First-principles data

MgAlCrO4 in Imma was studied in r2SCAN+U (remark: without LO-TO splitting), where its highest optical phonon frequency at Γ equals 721 cm⁻¹.
Within r2SCAN+rVV10, Hg2TeO3 in Pma2, orthorhombic (remark: has imaginary modes; without LO-TO splitting) is found to have a highest optical phonon frequency at Γ of 723 cm⁻¹.
Within r2SCAN+rVV10, Ba2Mn2Sb2O in P63/mmc (remark: without LO-TO splitting) is found to have a highest optical phonon frequency at Γ of 598 cm⁻¹.
When Sr2MnWO6 (P21/c) is measured, the highest zone-centre phonon is 830 cm⁻¹ (powder, Raman). cubic double perovskite Sr2MnWO6 in Fm-3m was studied in r2SCAN+U (remark: has imaginary modes; without LO-TO splitting), where its highest optical phonon frequency at Γ equals 863 cm⁻¹.
MgMn2Se3 in Immm was studied in DFT (r2SCAN) (remark: without LO-TO splitting), where its highest optical phonon frequency at Γ equals 224 cm⁻¹.
Na3SiO3(OH)·H2O in P2_1/c, monoclinic was studied in DFT (r2SCAN) (remark: without LO-TO splitting), where its highest optical phonon frequency at Γ equals 3156 cm⁻¹.
Within PBEsol+U, pyrochlore Lu2V2O7 (remark: without LO-TO splitting) is found to have a highest optical phonon frequency at Γ of 755 cm⁻¹.
Within r2SCAN+U, Ba7Ca2Mn3Cr2O20 in C2/m (remark: has imaginary modes; without LO-TO splitting) is found to have a highest optical phonon frequency at Γ of 912 cm⁻¹.
Within r2SCAN+rVV10, Pb2HgO2Cl2 in C2/m (remark: without LO-TO splitting) is found to have a highest optical phonon frequency at Γ of 560 cm⁻¹.
Within DFT (r2SCAN), La3AsO6 in Cmc21 (remark: has imaginary modes; without LO-TO splitting) is found to have a highest optical phonon frequency at Γ of 684 cm⁻¹.
DyRu2Ge2 (dysprosium ruthenium germanide) in I4/mmm, tetragonal was studied in DFT (r2SCAN) (remark: without LO-TO splitting), where its highest optical phonon frequency at Γ equals 295 cm⁻¹.
ZrCu2Zn in Fm-3m was studied in DFT (r2SCAN) (remark: without LO-TO splitting), where its highest optical phonon frequency at Γ equals 224 cm⁻¹.